Calculated properties

| crystal | space group | system | method | remark | volume [Å³/atom] | experiment |
|---|---|---|---|---|---|---|
| Al5Mg | P2/m, #10 | - | MACE-MPA-0 (machine-learned potential) | - | 17.3 | - |
| Si2Ta3Zr | Pmc2_1, #26 | -1.5% biaxial strain in the (001) plane | PET-MAD-S 1.6 (machine-learned potential) | - | 16.4 | - |
| GaIn3Se4 | P3m1, #156 | +1% uniaxial strain along [1-100] | PBE+D3(BJ) | - | 28.4 | - |
| AlGa3In4N8 | Pm, #6 | -1% biaxial strain in the (001) plane | PET-OMAD-S (machine-learned potential) | - | 13.0 | - |
| O4TaV | I4_1md, #109 | -2% biaxial strain in the (001) plane | DFT-PBEsol | - | 10.6 | - |
| CFe4 | Pm-3m, #221 | no spin | DFT (LDA) | doubtful | 9.3 | - |
| InP (indium phosphide) | - | - | DFT-r2SCAN | - | 25.7 | volume 25.03 Å³/atom (diffraction) |
| ZnTaN2 | P-6m2 | - | PET-OMat-S (machine-learned potential) | - | 10.7 | - |
| Hg5S4Te | I-4m2 | - | PET-MAD-S 1.6 (machine-learned potential) | - | 27.8 | - |
| As4Mg7Mn | P-42m, #111 | at 1 GPa | DFT-PBE | - | 22.6 | - |
| hcp zirconium | - | - | vdW-DF | - | 24.1 | volume 23.28 Å³/atom (diffraction) |
| AlBa2OsSe6 | Fm-3m, #225 | - | MACE-MPA-0 (machine-learned potential) | - | 25.9 | - |